Computed values

Task: estimate the r2SCAN+rVV10 result for monoclinic HgCN2 (P21/c) (8 GPa).
Answer: longest distance from Hg to its first shell of neighbours 2.097 Å and change in volume -15.25 %

Q: What does rMS-RPBEl give for hexagonal MnSiN2 (P63/mmc) (remark: not the ground state)?
A: The density of states within about 0.2 eV of the Fermi level is 0.125 states/eV per atom, the spin polarisation near the Fermi level is 77.05 % and the largest spin moment on one atom is 2.831 μB.

Task: estimate the r²SCAN result for rhombohedral Ca3MgC4N8 (R-3m).
Answer: density 2.343 g/cm³, mean distance to the nearest neighbour 1.511 Å, lattice constant a 7.166 Å, lattice constant c 14.57 Å and mean distance from the Ca site to its 6 nearest neighbours 2.439 Å

Task: estimate the r²SCAN result for tetragonal LiBa4TaNb2O12 (I4/mmm) (remark: doubtful).
Answer: hole mass (harmonic mean over directions) 1.658 m_e

Task: estimate the MS-B86bl result for Nb4Ga3Al (Pmm2).
Answer: volume 16.5 Å³/atom

Q: What does SevenNet-0 (machine-learned potential) give for Cs2Ca2AsSb (P4mm) (remark: doubtful: it relaxed to a cell whose proportions differ from the given one's by over 8%)?
A: The bulk modulus is 17 GPa.

Q: What does r²SCAN give for orthorhombic CoNiB2 (Amm2)?
A: The reflectance at 589 nm is 55.33 %, the refractive index at 589 nm is 3.517, the extinction coefficient at 589 nm is 3.330, the refractive index at 193 nm is 1.904 and the extinction coefficient at 193 nm is 1.900.

Q: What does LDA (VWN) give for tetragonal Fe2ZnSi (P4/mmm) (+4.5% [001] uniaxial strain, lateral dimensions fixed)?
A: The net moment is 0.35 μB/atom.

Q: What does r²SCAN give for MgZnO2 (C2/m) (-3% biaxial strain in the (001) plane) (remark: doubtful)?
A: The hole mass (harmonic mean over directions) is 1.110 m_e.

Task: estimate the r2SCAN+SOC result for Ti5Ta (P-62m) (+1.2% uniaxial strain along [0001]).
Answer: calculated band gap 0.00 eV

Q: What does SCAN+rVV10 give for V2NbGa2 (P4/mbm)?
A: The density of states within about 0.2 eV of the Fermi level is 0.488 states/eV per atom.

Task: estimate the HSE06 result for chalcopyrite AgGaTe2.
Answer: volume 30.8 Å³/atom
In experiments on it, the volume is 29.51 Å³/atom (diffraction).

Q: What does r2SCAN+rVV10 give for AlBNSb (P3m1) (at 6 GPa)?
A: The density of states within about 0.4 eV of the Fermi level is 0.142 states/eV per atom.

Task: estimate the r2SCAN+D4 result for CO2-III (Cmce).
Answer: volume 14.0 Å³/atom
Experiment gives CO2 (Pa-3) a volume of 14.82 Å³/atom (150 K, diffraction).

Q: What does HSE06 give for rhombohedral Nb2Ru3Sn2 (R3m)?
A: The energy of formation is -0.54 eV/atom.

Task: estimate the PBEsol result for orthorhombic In2Al3As3Bi2 (Imm2).
Answer: calculated band gap 0.00 eV

Q: What does SCAN give for orthorhombic BiMoN3 (Ama2)?
A: The hole mass (harmonic mean over directions) is 0.445 m_e.

Q: What does PBEsol give for trigonal Cu2GaAlO4 (P-3m1) ((0001) in-plane biaxial strain of +0.8%) (remark: doubtful)?
A: The mean in-plane stress, positive in tension is 2.162 GPa.

Task: estimate the r²SCAN result for CuB2GeO6 (R-3).
Answer: energy of formation -1.95 eV/atom

Task: estimate the MACE-MPA-0 (machine-learned potential) result for orthorhombic LiCu2TaSeS3 (Ima2).
Answer: transverse speed of sound in a polycrystal 1.793 km/s and elastic Debye temperature 204.8 K

Q: What does LDA give for rhombohedral IrCo2AgAl4 (R-3m)?
A: The density of states within about 0.2 eV of the Fermi level is 0.623 states/eV per atom.

Q: What does PBEsol give for monoclinic Cu2Te2Se (C2/m)?
A: The calculated band gap is 0.00 eV.

Task: estimate the PET-OMat-S (machine-learned potential) result for tetragonal Ag4Ni4Bi (I4/mmm).
Answer: shear modulus (Hill average) 30.71 GPa, Young's modulus (Hill average) 84.07 GPa, elastic constant C11 150.2 GPa, elastic constant C12 69.62 GPa, elastic constant C13 92.31 GPa and elastic constant C33 156.3 GPa

Task: estimate the HSE06 result for monoclinic Cs2NiIClBr2 (Pm).
Answer: volume 43.6 Å³/atom

Task: estimate the revTPSS result for BaP3 (P21/c).
Answer: energy of formation -0.76 eV/atom

Q: What does EV93 give for orthorhombic Y2ScAlN4 (Pmmm) (remark: doubtful)?
A: The mean electronic relative permittivity is 10.20 and the long-wavelength refractive index (mean over directions) is 3.194.

Task: estimate the r2SCAN+D3(BJ) result for tetragonal LiAgSc2Se4 (I-4).
Answer: volume 26.4 Å³/atom

Task: estimate the HSE06 result for monoclinic CsTaBr6 (C2/m) (lattice fixed to that of CsTaCl6).
Answer: mean distance to the nearest neighbour 2.649 Å and mean distance from the Br site to its first shell of neighbours 2.501 Å

Task: estimate the PBEsol result for weberite-type La3NbO7 (Pnma).
Answer: energy of formation -3.36 eV/atom

Task: estimate the PBEsol result for Fe3CoSi4 (R3).
Answer: density of states within about 0.2 eV of the Fermi level 0.804 states/eV per atom, spin polarisation near the Fermi level 13.43 % and largest spin moment on one atom 0.496 μB

Q: What does PET-OMat-S (machine-learned potential) give for tetragonal CoNi12Li3 (P4/mmm)?
A: The lowest optical phonon at the zone centre (negative if imaginary) is 81.24 cm⁻¹.

Q: What does PBEsol give for beta-Mn2V2O7 (C2/m) (remark: doubtful: it relaxed to a cell whose proportions differ from the given one's by over 8%)?
A: The lowest optical phonon at the zone centre (negative if imaginary) is 95.43 cm⁻¹.